First-principles data

Q: What does PBEsol give for a neutral Se monovacancy in Zn2SSe (space group R3m, no. 160) (supercell size: 28 atoms)?
A: The computed widest DOS gap near the Fermi level EF is 2.078 eV and the computed occupied-unoccupied gap is 2.078 eV.

Q: What does LDA give for a neutral Pb vacancy (site 2 of 2) in Pb3Se2Te (space group Immm) (30-atom cell)?
A: The computed widest DOS gap near the Fermi level EF is 0.581 eV and the computed occupied-unoccupied gap is 0.000 eV.

Q: What does SCAN give for Cd substituting for Bi in a sheet of SnBiSbSe4 (1 in 4)?
A: The computed widest DOS gap near the Fermi level EF is 0.664 eV and the computed occupied-unoccupied gap is 0.000 eV.

Q: What does rSCAN give for Cd at the In position (site 2 of 6) in In6AlAs7 (space group P1, no. 1) (1/12 substitution)?
A: The computed widest DOS gap near the Fermi level EF is 0.315 eV and the computed occupied-unoccupied gap is 0.000 eV.

Task: estimate the HSE06 result for Sn3S2Se4 (space group P3m1, no. 156).
Answer: computed widest DOS gap near the Fermi level EF 1.263 eV and computed occupied-unoccupied gap 1.263 eV

Task: estimate the PBE0 result for Si at the Ga position (site 3 of 4) in Ga4Se3S (space group P3m1, no. 156) (doped with 25% silicon).
Answer: computed widest DOS gap near the Fermi level EF 0.550 eV and computed occupied-unoccupied gap 0.000 eV

In the lab, MgZn2O3 (alloy, P63mc) shows a band gap of 3.99 eV (film, optical transmission).
Q: What does r2SCAN give for In at the Zn position (site 2 of 2) in MgZn2O3 (space group R3, no. 146) (1/8 substitution)?
A: The computed widest DOS gap near the Fermi level EF is 1.470 eV and the computed occupied-unoccupied gap is 0.000 eV.

Task: estimate the PBE0@PBE result for AlB2N3 (space group Cmc21, no. 36).
Answer: computed widest DOS gap near the Fermi level EF 6.340 eV and computed occupied-unoccupied gap 6.340 eV

Q: What does PBE0+D4 give for defect chalcopyrite ZnGa2S4 (space group I-4, no. 82)?
A: The computed widest DOS gap near the Fermi level EF is 4.228 eV and the computed occupied-unoccupied gap is 4.228 eV.

Q: What does PBEsol give for a neutral Ga monovacancy in Ga2Al2PAs3 (space group P-4m2, no. 115) (+0.5% biaxial strain in the (001) plane of the ordered structure, 32-atom supercell)?
A: The computed widest DOS gap near the Fermi level EF is 0.951 eV and the computed occupied-unoccupied gap is 0.000 eV.

As measured, unstrained AlN (wurtzite, P63mc) has a band gap of 6.23 eV.
Q: What does HSE06@PBE give for wurtzite AlN (space group P63mc) (under +1% of biaxial strain in the (0001) plane)?
A: The computed widest DOS gap near the Fermi level EF is 5.368 eV and the computed occupied-unoccupied gap is 5.368 eV.

In the lab, Mo0.25W0.75S2 (alloy, P63/mmc) shows a band gap of 2.27 eV (1 layer, 300 K, scanning tunnelling spectroscopy).
Q: What does r2SCAN+rVV10 give for W3MoS8 (space group Pmm2, no. 25)?
A: The computed widest DOS gap near the Fermi level EF is 0.896 eV and the computed occupied-unoccupied gap is 0.896 eV.

In the lab, undoped SiO2 (amorphous) shows a band gap of 8.8 eV (photoconductivity threshold taken as the gap).
Task: estimate the HSE06@PBE result for a neutral O vacancy (site 1 of 5) in SiO2 (space group C2) (24-atom cell).
Answer: computed widest DOS gap near the Fermi level EF 6.165 eV and computed occupied-unoccupied gap 6.165 eV

Q: What does optB88-vdW give for Ag3VO4 (space group P-1, no. 2)?
A: The computed widest DOS gap near the Fermi level EF is 0.913 eV and the computed occupied-unoccupied gap is 0.913 eV.

Q: What does PBEsol give for P at the O position (site 2 of 3) in Cs3AlO3 (space group P21/c, no. 14) (1/12 substitution)?
A: The computed widest DOS gap near the Fermi level EF is 1.536 eV and the computed occupied-unoccupied gap is 0.467 eV.

In the lab, undoped ZnO (adamantine, P63mc) shows a band gap of 3.3 eV (300 K).
Q: What does PBE0@PBE give for a neutral O vacancy in ZnO (space group P42/mnm) (32-atom cell)?
A: The computed widest DOS gap near the Fermi level EF is 3.732 eV and the computed occupied-unoccupied gap is 3.732 eV.